Computed values

Zn3S2Se [P3m1], +2.4% biaxial strain in the (11-20) plane
functional: HSE06@PBE
calculated E<sub>g</sub>^dir: 2.099 eV

GeCO<sub>4</sub> [F-43m, cubic]
functional: HSE06@PBE
calculated E<sub>g</sub>^dir: 5.158 eV

sodium lithium niobium oxide (NaLiNb<sub>2</sub>O<sub>6</sub>) [R3, rhombohedral], at a pressure of 8 GPa
functional: HSE06@PBE
calculated E<sub>g</sub>^dir: 5.248 eV

AlGa<sub>2</sub>PAs<sub>2</sub> [I-4m2, tetragonal]
functional: HSE06@PBE
calculated E<sub>g</sub>^dir: 2.130 eV

magnesium zinc aluminum oxide (MgZnAl<sub>4</sub>O<sub>8</sub>) [F-43m, cubic]
functional: HSE06@PBE
calculated E<sub>g</sub>^dir: 6.382 eV

carobbiite (KF)
functional: GW (G0W0@LDA)
calculated E<sub>g</sub>^dir: 10.20 eV
experimental value: band gap = 10.8 eV

Al2SbAs [P-4m2]
functional: LDA
calculated E<sub>g</sub>^dir: 0.661 eV

manganite (HMnO<sub>2</sub>), strained +0.75% in shear between [100] and [010]
functional: mBJ
remark: doubtful: the k-points may have missed a band edge, or a crossing of bands
calculated E<sub>g</sub>^dir: 2.335 eV

RbCs2AsBr6 [Fm-3m], ε_biax = +1.5% in the (001) plane, all other strains zero
functional: GGA-PBEsol
calculated E<sub>g</sub>^dir: 2.853 eV

LaScAl2O6 [R32]
functional: GGA-PBEsol
calculated E<sub>g</sub>^dir: 3.820 eV

Ag4ClI3 [P3m1], +2% uniaxial strain along [11-20], other dimensions held
functional: PBE0@PBE
calculated E<sub>g</sub>^dir: 2.889 eV

magnesium zinc oxide (MgZnO<sub>2</sub>) [P3m1, trigonal]
functional: r²SCAN
calculated E<sub>g</sub>^dir: 2.292 eV
experimental value: MgZnO2 (alloy, P63mc): band gap = 4.5 eV (film)

GaInSSe [P-6m2, hexagonal], under biaxial strain of -0.75% in the (0001) plane
functional: HSE06@PBE
calculated E<sub>g</sub>^dir: 1.462 eV

Ge<sub>2</sub>NI [Pmn2<sub>1</sub>, orthorhombic]
functional: GGA-PBE
calculated E<sub>g</sub>^dir: 0.960 eV

indium gallium sulfide (InGaS<sub>2</sub>) [R3m, rhombohedral]
functional: GW (G0W0@PBE)
calculated E<sub>g</sub>^dir: 1.870 eV

LaYAl2O6 [R32], +0.8% biaxial strain in the (0001) plane
functional: HSE06@PBE
calculated E<sub>g</sub>^dir: 6.751 eV

lead zinc sulfide (PbZn<sub>5</sub>S<sub>6</sub>) [P3m1, trigonal]
functional: GGA-PBE
calculated E<sub>g</sub>^dir: 1.115 eV

zirconium titanium oxide (ZrTiO<sub>4</sub>) [Cmmm, orthorhombic]
functional: vdW-DF-cx
calculated E<sub>g</sub>^dir: 2.334 eV
experimental value: ZrTiO4 (alloy, Pbcn): band gap = 3.65 eV (diffuse reflectance at room temperature)

gamma-CuBr [F-43m, cubic], uniaxially strained by +2% along [111], zero transverse strain
functional: GGA-PBEsol
calculated E<sub>g</sub>^dir: 0.381 eV
experimental value: unstrained CuBr (F-43m): band gap = 2.94 eV (298 K)

B1 AgBr
functional: PBE+D3
calculated E<sub>g</sub>^dir: 2.603 eV
experimental value: AgBr (phase not stated): smallest direct gap = 4.44 eV (4.2 K, exciton peak plus binding energy, optical absorption)

CuPt-ordered AlInP<sub>2</sub> [R3m, rhombohedral]
functional: PBE+D3
calculated E<sub>g</sub>^dir: 1.605 eV
experimental value: Al0.5In0.5P (alloy, F-43m): smallest direct gap = 2.69 eV (film, 5 K)

SiGe2N4 [P21/m], +0.5% biaxial strain in the (001) plane
functional: HSE06@PBE
calculated E<sub>g</sub>^dir: 4.463 eV

wurtzite ZnO, +3% biaxial (0001) strain at constant perpendicular cell length
functional: GW (G0W0@PBE)
calculated E<sub>g</sub>^dir: 1.880 eV
experimental value: unstrained ZnO (wurtzite, P63mc): band gap = 3.37 eV

hafnium oxide (HfO<sub>2</sub>) [P4<sub>2</sub>/nmc, tetragonal], at a pressure of 2.5 GPa
functional: GGA-PBE
calculated E<sub>g</sub>^dir: 4.761 eV
experimental value: HfO2 (phase not stated) at ambient pressure: smallest direct gap = 5.9 eV